Calculated properties

[GW (G0W0@PBE)] LiZnN (space group F-43m): calculated smallest valence-to-conduction band gap at the same k-point = 1.430 eV [expt.: band gap 1.91 eV (at an unstated temperature)]
[HSE12] GaAlS2Se (space group Cm), -0.5% biaxial strain in the (100) plane: calculated smallest valence-to-conduction band gap at the same k-point = 3.486 eV, elastic strain energy = 0.326 meV atom⁻¹, avg. in-plane stress (+ = tension) = -0.453 GPa
[LDA] HfZr2Se3S3 (space group P1) (remark: doubtful: it includes the strain energy of another functional's geometry): formation energy = -1.51 eV atom⁻¹
[LDA] Mg2SiO4 (space group I-42d) (remark: doubtful: it includes the strain energy of another functional's geometry): E − E(Fd-3m) = 29.40 meV atom⁻¹
[SCAN] SiC (space group P42/mnm), +1.6% biaxial strain in the (001) plane: volume per atom = 11.0 Å^3/atom [expt.: unstrained SiC (R3m): volume 10.35 Å³/atom (diffraction)]
[HSE06] HfCu (space group Pmma): formation energy = -0.01 eV atom⁻¹
[HISS+SOC] SrSF6 (space group C2): calculated smallest valence-to-conduction band gap at the same k-point = 7.264 eV
[GFN1-xTB (tight binding)] BN (space group P-6m2): calculated band-gap energy = 3.97 eV [expt.: optical gap 6.04 eV (deep-UV cryogenic micro-photoluminescence of the exciton)]
[PBEsol] Ti3Zn (space group Pm-3n): lowest zone-center optical phonon frequency (negative if imaginary) = 150.4 1/cm, electron-phonon coupling strength λ = 0.405, electron mean free path λ (300 K) = 4.143 nm
[HSE06+D3(BJ)] Zr3SeTe5 (space group P3m1): formation energy = -1.13 eV atom⁻¹
[LDA] TiVB4 (space group P6/mmm), 1 + 1 superlattice: calculated band-gap energy = 0.00 eV
[PBEsol] Zr2TiAu (space group P4/mmm): volume per atom = 19.4 Å^3/atom